We ran hybrid DFT (HSE06) on HgGe2O5 (space group Pbam) and found that its formation energy is -1.3 eV/atom.
When the cobalt gallium oxide CoGa$_2$O$_4$ (space group Fd-3m, No. 227) is calculated with DFT (r2SCAN), the volume is 10 Å³/atom.
When the (1-10) surface of Na5Mn2AlF12 (space group P-1) is calculated with r2SCAN+U, the surface energy is 0.5 J/m2.
When the barium strontium copper oxide BaSr$_3$Cu$_2$O$_6$ (space group Pmm2, No. 25) (temperature: 300) is calculated with Boltzmann equation in r2SCAN, the mean width of the phonons, as a share of their frequency, in r2SCAN at 300 K is 2.8 % and the share of the lattice thermal conductivity that is tunnelling between modes at 300 K by the Boltzmann equation in r2SCAN is 6.34 %.
We ran r2SCAN with the coupling to phonons on the titanium niobium oxide TiNb$_4$O$_5$ (space group P4/mmm, No. 123) (spin-orbit: if heavy) and found that its Sommerfeld coefficient γ in r2SCAN, with any correction for spin-orbit coupling is 10.23 mJ/(mol K²).
We ran Ziman's formula (on r2SCAN's electron-phonon coupling, with PBEsol's spin-orbit correction) on HfCu4Si2 (space group P42/mnm) and found that its rise of the phonon-limited resistivity with temperature at 300 K in r2SCAN, with any correction for spin-orbit coupling is 0.376 % per K.
When the cesium bismuth antimonide CsBiSb (space group C2/m, No. 12) (temperature: 600, bands: hse06, carriers: holes, doping: 19) is calculated with perturbation theory (r2SCAN), the electronic permittivity, as AMSET was given it is 9.2.
We ran Boltzmann equation in r2SCAN+U on Mg3NiO4 (space group Pm-3m) (temperature: 300) (remark: without scattering by spins) and found that its lattice thermal conductivity in its worst direction at 300 K by the Boltzmann equation in r2SCAN+U is 39.15 W/(m K) and its ratio of the best direction's lattice thermal conductivity to the worst's at 300 K by the Boltzmann equation in r2SCAN+U is 1.00.
When the magnesium tin selenide Mg$_2$SnSe$_4$ (space group Pnma, No. 62) is calculated with r2SCAN+rVV10, the bulk modulus is 48 GPa.
When Zn2I5Cl (space group C2) is calculated with HSEsol, the net magnetic moment is 0.0 μB/atom.
When the lithium cobalt gallium oxide LiCo$_4$GaO$_8$ (space group P2$_1$3, No. 198) is calculated with r2SCAN+U, the largest atomic moment is 2.77 μB, the magnetisation is 0.00 T and the lead of parallel spins over the best other order is -26 meV per magnetic atom.
When CuAlS2 (space group P-4m2) (temperature: 300) is calculated with Boltzmann equation in PET-MAD, on a structure that the potential relaxed and DFT didn't, the share of the lattice thermal conductivity that is tunnelling between modes at 300 K by the Boltzmann equation in a learned potential is 1.12 %, the share of the heat-carrying phonons' scattering that is by four-phonon collisions at 300 K by the Boltzmann equation in a learned potential is 17.4 %, the free path beyond which half of the heat is carried at 300 K by the Boltzmann equation in a learned potential is 137.4 nm, the lattice thermal conductivity along a at 300 K by the Boltzmann equation in a learned potential is 10.29 W/(m K), the lattice thermal conductivity along b at 300 K by the Boltzmann equation in a learned potential is 10.29 W/(m K) and the lattice thermal conductivity along c at 300 K by the Boltzmann equation in a learned potential is 6.18 W/(m K).
We ran DFT (r2SCAN) on Li2SnSe2Cl2 (space group R-3m) and found that its volume is 24 Å³/atom.
When SnTa2MoTeSe2S3 (space group P-1) is calculated with DFT (r2SCAN), the net magnetic moment is 0.0 μB/atom.
We ran DFT (r2SCAN) on P1 S2 Sc3 (space group Immm, No. 71) and found that its formation energy is -2.0 eV/atom.
When the sodium indium fluoride Na$_3$In$_5$F$_{12}$ (space group Im-3, No. 204) is calculated with r2SCAN+rVV10, the plasma frequency along a is 2.43 eV, the plasma frequency along b is 2.43 eV, the plasma frequency along c is 2.43 eV and the highest plasma frequency of any direction is 2.43 eV.
We ran evGW0 from r2SCAN on As2 In3 P1 (space group I-4m2, No. 119) and found that its least direct gap by evGW0 is 0.73 eV. Measurements on As2 In3 P1 (alloy, F-43m) find a band gap of 0.7 eV (0 K, transmission edge and photoluminescence).
We ran DFT (r2SCAN) on LiCo3Ni4Si14 (space group Immm) (spin-orbit: if heavy) and found that its phonon-limited resistivity at 300 K along the best direction in r2SCAN, with any correction for spin-orbit coupling is 6.81 μΩ cm, its ratio of the highest to the lowest resistivity by direction in r2SCAN, with any correction for spin-orbit coupling is 1.26, its phonon-limited resistivity at 77 K by Ziman's formula in r2SCAN, with any correction for spin-orbit coupling is 0.64 μΩ cm, its rise of the phonon-limited resistivity with temperature at 300 K in r2SCAN, with any correction for spin-orbit coupling is 0.423 % per K, its Drude lifetime of the electrons at 300 K in r2SCAN, with any correction for spin-orbit coupling is 30.5 fs and its plasma energy in r2SCAN, with any correction for spin-orbit coupling is 4.64 eV.
We ran AMSET (on r2SCAN's bands) on the potassium tin oxide K$_2$Sn$_2$O$_3$ (space group R32, No. 155) (wavelength: 580, thickness: 600, diameter: 10, bias: 0.5, gap: HSE06, bands: semilocal) (remark: without piezoelectric scattering) and found that its mobility of electrons in the photodiode is 50.9 cm²/(V s) and its mobility of holes in the photodiode is 87.6 cm²/(V s).
When the magnesium zinc oxide MgZnO$_2$ (space group Cmmm, No. 65) is calculated with ensemble Monte Carlo (on r2SCAN's valleys corrected by HSE06), the fall of the electrons' velocity between the field of its maximum and twice that field is 33 %, the maximum drift velocity of electrons is 2.48 10⁷ cm/s, the field at which electrons reach 90% of their maximum velocity is 350 kV/cm, the electron mobility along the field by Monte Carlo is 300 cm²/(V s), the field at the electrons' peak velocity is 460 kV/cm and the mean energy of electrons at 300 kV/cm is 0.156 eV.
We ran r2SCAN+U on the cobalt platinum oxide Co$_2$Pt$_3$O$_8$ (space group C2/m, No. 12) and found that its formation energy is -0.9 eV/atom.
When B2 Fe1 O12 P3 (space group C2, No. 5) is calculated with r2SCAN+U, the shear modulus is 48 GPa and the Young's modulus is 117 GPa.
When Ca1 K1 Na1 S4 Si1 (space group I2$_1$2$_1$2$_1$, No. 24) is calculated with hybrid DFT (HSE06), the formation energy is -1.4 eV/atom.
We ran DFT (r2SCAN) on GdCuO2 (space group I41/amd) and found that its formation energy is -2.4 eV/atom.
We ran r2SCANh on the mercury cadmium zinc antimonide HgCd$_2$ZnSb$_4$ (space group P2$_1$, No. 4) and found that its formation energy is -0.1 eV/atom.
When the (001) surface of Ag2HgSnS4 (space group I-42m) is calculated with r2SCAN+rVV10 (remark: may be polar), the surface energy is 1.0 J/m2.
When the (310) surface plane of S4 Sc5 Si1 (space group I4/m, No. 87) is calculated with DFT (r2SCAN), the surface energy is 0.7 J/m2.
We ran r2SCAN+U on antipovite (Cu$_5$O$_2$(PO$_4$)$_2$) and found that its shear modulus is 44 GPa and its Young's modulus is 111 GPa.
We ran perturbation theory (r2SCAN) on Ag2AuTaTe4 (space group P-42m) (temperature: 600, bands: hse06, carriers: holes, doping: 19) and found that its electronic permittivity, as AMSET was given it is 7.6.
We ran r2SCAN0 on As5 Ge2 Si5 (space group P2/m, No. 10) and found that its net magnetic moment is 0.0 μB/atom.
When intermetallic Rh$_3$Zn$_2$Al (space group P-3m1, No. 164) is calculated with DFT (r2SCAN), the shear modulus is 99 GPa and the Young's modulus is 255 GPa.
We ran DFT (r2SCAN) on the thallium titanium fluoride Tl$_5$TiF$_9$ (space group Pmc2$_1$, No. 26) and found that its volume is 19 Å³/atom.